DFT results

At the PET-MAD-S 1.6 (machine-learned potential) level, the gallium vanadium selenide GaVSe$_4$ (space group I$\bar{4}$) shows an elastic stiffness c44 of 16.76 GPa and a ν (Hill average) of 0.225.
Experiment gives AgGaTe2 (I-42d) a longitudinal speed of sound of 2.99 km/s and a Debye temperature of 182 K (calorimetric, low-temperature heat capacity). According to DFT-r2SCAN, AgGaTe2 (space group I-42d) has an elastic stiffness c44 of 25.29 GPa, a ν (Hill average) of 0.323, a longitudinal wave speed c$_L$ in a polycrystal of 3.495 km s⁻¹, a transverse acoustic velocity v$_T$ in polycrystalline form of 1.789 km s⁻¹ and a Debye temperature from elastic constants of 190.6 K.
At the rigid-ion Morse (force field) level, MgZnGe2O6 (space group R3) shows an elastic stiffness c44 of 59.97 GPa, a ν (Hill average) of 0.295, a longitudinal wave speed c$_L$ in a polycrystal of 7.432 km s⁻¹, a transverse acoustic velocity v$_T$ in polycrystalline form of 4.004 km s⁻¹ and a Debye temperature from elastic constants of 621.4 K.
At the MACE-MPA-0 (machine-learned potential) level, GaAlSbBi (space group R3m) shows an elastic stiffness c44 of 19.22 GPa, a ν (Hill average) of 0.308, a longitudinal wave speed c$_L$ in a polycrystal of 3.744 km s⁻¹, a transverse acoustic velocity v$_T$ in polycrystalline form of 1.972 km s⁻¹ and a Debye temperature from elastic constants of 207.8 K.
At the DFT (LDA) level, Rb3TaO8 (space group I-42m) shows an elastic stiffness c44 of 11.68 GPa, a ν (Hill average) of 0.316, a longitudinal wave speed c$_L$ in a polycrystal of 3.642 km s⁻¹, a transverse acoustic velocity v$_T$ in polycrystalline form of 1.890 km s⁻¹ and a Debye temperature from elastic constants of 253.7 K.
According to SevenNet-l3i5 (machine-learned potential), GaAl5N6 (space group P31m) has an elastic stiffness c44 of 103.0 GPa, a ν (Hill average) of 0.257 and a Vickers hardness H$_V$ from an empirical formula of 16.80 GPa.
At the DFT-PBE level, In$_2$CS (space group P3m1) (remark: doubtful) shows an elastic stiffness c44 of 16.12 GPa, a ν (Hill average) of 0.302, a longitudinal wave speed c$_L$ in a polycrystal of 4.301 km s⁻¹, a transverse acoustic velocity v$_T$ in polycrystalline form of 2.289 km s⁻¹ and a Debye temperature from elastic constants of 272.0 K.
According to PET-MAD-S 1.6 (machine-learned potential), CdZn4S3Te2 (space group R3m) has an elastic stiffness c44 of 21.49 GPa, a ν (Hill average) of 0.309, a longitudinal wave speed c$_L$ in a polycrystal of 4.306 km s⁻¹, a transverse acoustic velocity v$_T$ in polycrystalline form of 2.266 km s⁻¹ and a Debye temperature from elastic constants of 260.8 K.
At the DFT-PBEsol level, Al$_6$GaBAs$_8$ (space group P3m1) shows an elastic stiffness c44 of 32.53 GPa and a max. Γ phonon freq. (computed cell) of 603.8 cm^-1.
According to SevenNet-l3i5 (machine-learned potential), the zinc indium gallium telluride ZnInGaTe$_4$ (space group I$\bar{4}$) has an elastic stiffness c44 of 18.59 GPa, a max. Γ phonon freq. (computed cell) of 194.9 cm^-1, a ZnIn$_2$Te$_4$–ZnGa$_2$Te$_4$ mixing energy (I$\bar{4}$ endmembers as reference) of -0.174 meV per atom, a ν (Hill average) of 0.269, a longitudinal wave speed c$_L$ in a polycrystal of 2.977 km s⁻¹ and a transverse acoustic velocity v$_T$ in polycrystalline form of 1.674 km s⁻¹.
At the DFT-PBE level, In$_2$PSb (space group P3m1) (remark: doubtful) shows an elastic stiffness c44 of 18.63 GPa, a ν (Hill average) of 0.292, a Vickers hardness H$_V$ from an empirical formula of 3.248 GPa, a longitudinal wave speed c$_L$ in a polycrystal of 3.799 km s⁻¹, a transverse acoustic velocity v$_T$ in polycrystalline form of 2.059 km s⁻¹ and a Debye temperature from elastic constants of 217.1 K.
According to MACE-MPA-0 (machine-learned potential), SnSi3 (space group P3m1) has an elastic stiffness c44 of 28.41 GPa, a ν (Hill average) of 0.301, a longitudinal wave speed c$_L$ in a polycrystal of 5.653 km s⁻¹, a transverse acoustic velocity v$_T$ in polycrystalline form of 3.014 km s⁻¹ and a Debye temperature from elastic constants of 347.8 K.
At the MACE-MPA-0 (machine-learned potential) level, RuNiCu$_3$ intermetallic (space group I4mm) shows an elastic stiffness c44 of 101.4 GPa, a ν (Hill average) of 0.334, a longitudinal wave speed c$_L$ in a polycrystal of 5.078 km s⁻¹, a transverse acoustic velocity v$_T$ in polycrystalline form of 2.538 km s⁻¹ and a Debye temperature from elastic constants of 368.4 K.
According to MACE-MPA-0+D3(BJ) (machine-learned potential), Al$_2$AsPO$_8$ (space group I$\bar{4}$) has an elastic stiffness c44 of 17.20 GPa, a max. Γ phonon freq. (computed cell) of 1127 cm^-1, an AlAsO$_4$–AlPO$_4$ mixing energy (I$\bar{4}$ endmembers as reference) of -0.462 meV per atom, a ν (Hill average) of 0.121, a longitudinal wave speed c$_L$ in a polycrystal of 4.265 km s⁻¹ and a transverse acoustic velocity v$_T$ in polycrystalline form of 2.800 km s⁻¹.
According to DFT-r2SCAN, NiCu$_2$Al intermetallic (space group F$\bar{4}$3m) has an elastic stiffness c44 of 126.3 GPa and a ν (Hill average) of 0.377.
At the PET-OMat-S (machine-learned potential) level, the cesium lithium bromide CsLiBr$_2$ (space group P4/nmm) shows an elastic stiffness c44 of 4.04 GPa and a ν (Hill average) of 0.333.
At the PBE+D3(BJ) level, the calcium lead iodide CaPb$_3$I$_8$ (space group P$\bar{3}$m1) shows an elastic stiffness c44 of 6.69 GPa, a max. Γ phonon freq. (computed cell) of 173.7 cm^-1, a PbI$_2$–CaI$_2$ mixing energy (P$\bar{3}$m1 endmembers as reference) of 0.078 meV per atom and a ν (Hill average) of 0.281.
According to MACE-MPA-0 (machine-learned potential), the titanium chromium nitride TiCrN$_2$ (space group P4/mmm) has an elastic stiffness c44 of 67.49 GPa.
At the DFT-PBEsol level, the scandium indium oxide ScInO$_3$ (space group R3c) shows an elastic stiffness c44 of 71.26 GPa, a ν (Hill average) of 0.322, a longitudinal wave speed c$_L$ in a polycrystal of 6.890 km s⁻¹, a transverse acoustic velocity v$_T$ in polycrystalline form of 3.527 km s⁻¹ and a Debye temperature from elastic constants of 511.8 K.
At the PET-OMat-S (machine-learned potential) level, the hafnium titanium vanadium nitride HfTiVN$_3$ (space group P3m1) shows an elastic stiffness c44 of 169.6 GPa, a ν (Hill average) of 0.258, a longitudinal wave speed c$_L$ in a polycrystal of 6.943 km s⁻¹, a transverse acoustic velocity v$_T$ in polycrystalline form of 3.966 km s⁻¹ and a Debye temperature from elastic constants of 606.5 K.
At the MACE-MPA-0 (machine-learned potential) level, the indium aluminum oxide InAlO$_3$ (space group R3c) shows an elastic stiffness c44 of 84.40 GPa, a ν (Hill average) of 0.269, a longitudinal wave speed c$_L$ in a polycrystal of 6.954 km s⁻¹, a transverse acoustic velocity v$_T$ in polycrystalline form of 3.909 km s⁻¹ and a Debye temperature from elastic constants of 590.3 K.
Experimentally, Ni3Fe (Pm-3m) has a C44 of 124 GPa (298 K) and an ordered moment of 3.1 μB (single crystal, for Fe, 300 K, atomically ordered, neutron scattering). Experimentally, Ni3Fe (phase not stated) has a Debye temperature of 400 K (calorimetric, approximate value, specific heat). At the DFT-PBE level, awaruite (Ni$_3$Fe) shows an elastic stiffness c44 of 135.2 GPa, a largest local spin magnetic moment μ$_{spin}$ of 2.909 μB, a ν (Hill average) of 0.286, a longitudinal wave speed c$_L$ in a polycrystal of 6.165 km s⁻¹, a transverse acoustic velocity v$_T$ in polycrystalline form of 3.376 km s⁻¹ and a Debye temperature from elastic constants of 502.0 K.
At the PET-OMat-S (machine-learned potential) level, Sn2SiGe3 (space group P3m1) shows an elastic stiffness c44 of 29.01 GPa.
At the DFT-PBEsol level, Cd3HgSTe3 (space group R3m) shows an elastic stiffness c44 of 12.53 GPa, a ν (Hill average) of 0.354, a longitudinal wave speed c$_L$ in a polycrystal of 3.164 km s⁻¹, a transverse acoustic velocity v$_T$ in polycrystalline form of 1.505 km s⁻¹ and a Debye temperature from elastic constants of 159.3 K.
At the PET-OMat-S (machine-learned potential) level, Fe$_2$SeTe (space group P$\bar{6}$m2) shows an elastic stiffness c44 of 13.08 GPa, a ν (Hill average) of 0.375, a longitudinal wave speed c$_L$ in a polycrystal of 3.348 km s⁻¹, a transverse acoustic velocity v$_T$ in polycrystalline form of 1.496 km s⁻¹ and a Debye temperature from elastic constants of 191.6 K.
At the SevenNet-0 (machine-learned potential) level, BaCd11 (space group I41/amd) shows an elastic stiffness c44 of 7.15 GPa and a ν (Hill average) of 0.426.
At the PET-OMAD-S (machine-learned potential) level, TlBiSeTe (space group R3m) shows an elastic stiffness c44 of 28.55 GPa, a ν (Hill average) of 0.281, a longitudinal wave speed c$_L$ in a polycrystal of 2.651 km s⁻¹, a transverse acoustic velocity v$_T$ in polycrystalline form of 1.462 km s⁻¹ and a Debye temperature from elastic constants of 154.3 K.
At the DFT-PBE level, the yttrium scandium nitride YScN$_2$ (space group P4/mmm) shows an elastic stiffness c44 of 138.6 GPa.
At the SevenNet-0 (machine-learned potential) level, the calcium aluminum tin oxide CaAl$_2$SnO$_6$ (space group R$\bar{3}$) shows an elastic stiffness c44 of 33.56 GPa, a max. Γ phonon freq. (computed cell) of 616.7 cm^-1, a ν (Hill average) of 0.279, a longitudinal wave speed c$_L$ in a polycrystal of 6.914 km s⁻¹, a transverse acoustic velocity v$_T$ in polycrystalline form of 3.827 km s⁻¹ and a Debye temperature from elastic constants of 543.8 K.
According to PET-OMat-S (machine-learned potential), CoNi3Ag4Cu8 (space group P3m1) has an elastic stiffness c44 of 39.30 GPa, a max. Γ phonon freq. (computed cell) of 270.9 cm^-1, a CoAgCu$_2$–NiAgCu$_2$ mixing energy (P3m1 endmembers as reference) of 7.551 meV per atom, a ν (Hill average) of 0.342, a longitudinal wave speed c$_L$ in a polycrystal of 4.610 km s⁻¹ and a transverse acoustic velocity v$_T$ in polycrystalline form of 2.262 km s⁻¹.
According to PET-MAD-S 1.6 (machine-learned potential), Ti3CN2 (space group P-3m1) has an elastic stiffness c44 of 188.9 GPa.
At the DFT-PBEsol level, MgCd$_3$S$_2$Te$_2$ (space group R3m) shows an elastic stiffness c44 of 12.10 GPa, a ν (Hill average) of 0.363, a longitudinal wave speed c$_L$ in a polycrystal of 3.690 km s⁻¹, a transverse acoustic velocity v$_T$ in polycrystalline form of 1.712 km s⁻¹ and a Debye temperature from elastic constants of 187.1 K.